DFT results

V3PdCu3Zn (P4mm) | PET-MAD-S 1.6 (machine-learned potential) | elastic stiffness coefficient c44: 94.09 GPa
Hg1 S1 Te5 Zn5 (No. 156) | Stillinger-Weber (force field) | elastic stiffness coefficient c44: 20.08 GPa | νH: 0.339 | speed of sound (longitudinal, polycrystalline): 3.784 km/s | polycrystalline transverse sound velocity: 1.869 km/s | Debye temperature from elastic constants: 206.9 K
Mg2 O6 Si1 Ti1 (No. 146) | MACE-MPA-0 (machine-learned potential) | elastic stiffness coefficient c44: 77.13 GPa | νH: 0.264 | speed of sound (longitudinal, polycrystalline): 8.852 km/s | polycrystalline transverse sound velocity: 5.015 km/s | Debye temperature from elastic constants: 776.0 K
S1 Sn1 (No. 225), at the lattice parameters of GeS | r2SCAN meta-GGA (remark: doubtful) | elastic stiffness coefficient c44: 2.77 GPa
Sr3HfRuO7 (I4mm) | MACE-MPA-0 (machine-learned potential) | elastic stiffness coefficient c44: 59.80 GPa
BaAl2SnO6 (P4/mmm) | MACE-MPA-0 (machine-learned potential) | elastic stiffness coefficient c44: 28.56 GPa | νH: 0.395
B1 P1 (No. 187) | GFN1-xTB (tight binding) | elastic stiffness coefficient c44: 1.20 GPa | νH: 0.288 [measured: B1 P1 (F-43m): Poisson's ratio = 0.15 (polycrystal, derived from nanoindentation modulus and X-ray bulk modulus)]
Br1 Cu1 (No. 225) | r2SCAN meta-GGA | elastic stiffness coefficient c44: 15.79 GPa | νH: 0.389 | speed of sound (longitudinal, polycrystalline): 3.565 km/s | polycrystalline transverse sound velocity: 1.520 km/s | Debye temperature from elastic constants: 190.7 K [measured: Br1 Cu1 (F-43m): longitudinal speed of sound = 3.33 km/s (single crystal, low temperature, resonant Brillouin scattering), Debye temperature = 207 K (300 K)]
Cd1 Cl6 Pt1 (No. 148) | SevenNet-l3i5 (machine-learned potential) | elastic stiffness coefficient c44: 11.56 GPa | νH: 0.328 | speed of sound (longitudinal, polycrystalline): 3.116 km/s | polycrystalline transverse sound velocity: 1.575 km/s | Debye temperature from elastic constants: 183.7 K
Cd1 Ge2 O6 Zn1 (No. 146) | MACE-MPA-0 (machine-learned potential) | elastic stiffness coefficient c44: 18.55 GPa | νH: 0.307 | speed of sound (longitudinal, polycrystalline): 4.964 km/s | polycrystalline transverse sound velocity: 2.619 km/s | Debye temperature from elastic constants: 390.2 K
scheelite-type YAsO4 (No. 88) | PET-OMAD-S (machine-learned potential) | elastic stiffness coefficient c44: 57.65 GPa | νH: 0.315 | speed of sound (longitudinal, polycrystalline): 6.594 km/s | polycrystalline transverse sound velocity: 3.426 km/s | Debye temperature from elastic constants: 503.3 K
Ge1 Pb3 Si6 (No. 160) | PET-MAD-S 1.6 (machine-learned potential) | elastic stiffness coefficient c44: 27.77 GPa